Simulation summary

Task: estimate the AM05 result for As$_{3}$In$_{4}$SbSn$_{4}$ (P$\bar{4}$3m).
Answer: calculated band gap 0.00 eV

Q: What does DFT (r2SCAN) give for Al$_{3}$P$_{2}$Sb (Immm) (on the lattice of Al3As2Sb)?
A: The calculated band gap is 0.00 eV.

Task: estimate the hybrid DFT (HSE06) result for MgPdY (P6$_{3}$/mmc).
Answer: calculated band gap 0.00 eV

Task: estimate the hybrid DFT (HSE06) result for Mg$_{2}$Pb$_{3}$Se$_{5}$ (R$\bar{3}$m).
Answer: calculated band gap 0.74 eV

Q: What does SOGGA11 give for Co$_{3}$Ge (Cmcm) (spins alternating (001) planes)?
A: The calculated band gap is 0.00 eV.

Task: estimate the HSE06+D3(BJ) result for S$_{4}$Se$_{6}$Sn$_{3}$Ti$_{2}$ (P3m1).
Answer: calculated band gap 0.50 eV

Q: What does PBEsol+DMFT give for güggenite (Cu$_{2}$MgO$_{3}$) (-0.5% uniaxial strain along [100])?
A: The calculated band gap is 2.44 eV.
In experiments on unstrained Cu2MgO3 (Pmmn), the band gap is 1.0 eV.

Task: estimate the hybrid DFT (HSE06) result for FeOSe (P2$_{1}$/c) (+2.4% biaxial strain in the (100) plane, other dimensions held) (remark: doubtful: the k-points may have missed a band edge, or a crossing of bands).
Answer: calculated band gap 3.04 eV

Q: What does HISS give for Ni$_{9}$TiYZr (R3m) (-2% biaxial strain in the (0001) plane)?
A: The calculated band gap is 0.00 eV.

Task: estimate the DFT (PBEsol) result for O$_{8}$S$_{2}$TlV (C2/m).
Answer: calculated band gap 0.00 eV

Task: estimate the optB88-vdW+SOC result for Cu$_{5}$Rh (P2/m).
Answer: calculated band gap 0.00 eV

Task: estimate the DFT (r2SCAN) result for Hg$_{3}$S$_{4}$Se$_{2}$Zn$_{3}$ (P3m1) (-1.5% uniaxial strain along [11-20]) (remark: doubtful: the gap is so narrow that the bands may be crossed or inverted).
Answer: calculated band gap 0.14 eV

Task: estimate the DFT (r2SCAN) result for Fe$_{2}$MnNi$_{2}$Pt (P4mm) (+2% biaxial strain in the (001) plane) (remark: doubtful).
Answer: calculated band gap 0.00 eV

Task: estimate the HSE06+D3 result for C18H10F6 (P-1) (at 6 GPa).
Answer: calculated band gap 1.56 eV

Task: estimate the r²SCANh result for CsPbBr3 (P4/mbm) (-3% uniaxial strain along [100], other dimensions held).
Answer: calculated band gap 2.61 eV

Q: What does DFT (r2SCAN) give for Ba$_{3}$Bi$_{4}$In$_{2}$ (C2/m) (+0.5% uniaxial strain along [001])?
A: The calculated band gap is 0.00 eV.

Task: estimate the MS1 result for ordered Mg$_{0.5}$Zn$_{0.5}$Se (I$\bar{4}$2d).
Answer: calculated band gap 2.57 eV

Task: estimate the sX-LDA result for Hf3ZrS5Te3 (P3m1).
Answer: calculated band gap 0.00 eV

Task: estimate the HSE06+D3(BJ) result for TaSn3SSe7 (P3m1) (-1% biaxial strain in the (0001) plane).
Answer: calculated band gap 0.00 eV

Task: estimate the DD-PBE0 result for Al$_{3}$As$_{2}$InP$_{2}$ (P3m1) (-0.5% uniaxial strain along [11-20]).
Answer: calculated band gap 2.08 eV

Q: What does RS-DDH give for CO$_{2}$-III (Cmce) (at 4 GPa)?
A: The calculated band gap is 11.30 eV.

Q: What does rVV10 give for C$_{3}$H$_{12}$InN (R3m) (remark: doubtful)?
A: The calculated band gap is 4.30 eV.

Q: What does TASK give for GaIn$_{2}$SSe$_{2}$ (P3m1) (+3.6% shear strain between [1-100] and [0001])?
A: The calculated band gap is 1.64 eV.

Q: What does revTPSS give for HfN (P6$_{3}$/mmc) (started as P63/mmc)?
A: The calculated band gap is 0.00 eV.
Measurements on HfN (Fm-3m) find a band gap of 0 eV (a metal, no gap).